Simulation summary

HSE06 hybrid DFT predicts that the (101) Rh1 Sb2 Ti5 surface [I4/mcm, tetragonal] (slab thickness = 6.9 Å) has a computed band gap of 0.00 eV.

DFT (PBEsol) gives the (100) Co2 Nb2 Rh1 surface [P4/mbm, tetragonal] (slab thickness = 10.1 Å) a computed band gap of 0.00 eV.

HSE12s predicts that Mg4Zr5 [I4/mmm] has a computed band gap of 0.00 eV.

HSE06 hybrid DFT gives Au1 Ni2 Zn1 [P4/mmm, tetragonal] (remark: doubtful: the cell isn't fully relaxed) a computed band gap of 0.00 eV.

r2SCAN meta-GGA predicts that the (100) Ga2 Ir1 La1 Ru1 surface [I-4m2, tetragonal] (slab thickness = 8.7 Å) has a computed band gap of 0.00 eV.

HSE06 hybrid DFT gives wurtzite BeSe [P63mc] a computed band gap of 4.16 eV. In experiments on BeSe (F-43m), the band gap is 4.2 eV.

DFT-LDA gives the (0001) In3 Ir2 surface [P-3m1, trigonal] (slab thickness = 16.5 Å) a computed band gap of 0.00 eV.

AM05 predicts that iron [R-3m, rhombohedral] has a computed band gap of 0.00 eV. In experiments on Fe (Im-3m), the band gap is 0 eV (a metal, no gap).

HSE06+D3(BJ) gives Nb1 Se4 W1 [Pmma, orthorhombic] a computed band gap of 0.00 eV.

HSE06 hybrid DFT gives Ag1 B1 Hg2 Se4 [I-4, tetragonal] a computed band gap of 0.41 eV.

HSE06 hybrid DFT predicts that the (10-10) Ga3 Ir1 Y2 surface [P6_3/mmc, hexagonal] (slab thickness = 9.4 Å) has a computed band gap of 0.00 eV.

HSE06 hybrid DFT gives the (100) Ga1 Sc1 Y1 surface [P4/nmm, tetragonal] (slab thickness = 10.6 Å) a computed band gap of 0.00 eV.